Crystal  Symmetry  Theory  Remark  Volume per atom [Å³/atom]  experiment
rock salt ytterbium(II) sulfide  Fm3̄m, No. 225  PBE  doubtful  21.7  volume = 22.87 Å³/atom (diffraction)
LaAlO3  Imma  r2SCAN+D3(BJ)  -  10.8  LaAlO3 (Pm-3m): volume = 11.11 Å³/atom (diffraction)
Cd₇Ag  Fm3̄m, No. 225  vdW-DF-C09  -  19.9  -
CuAgTl2Sn4P8  C2  PBEsol  -  24.2  -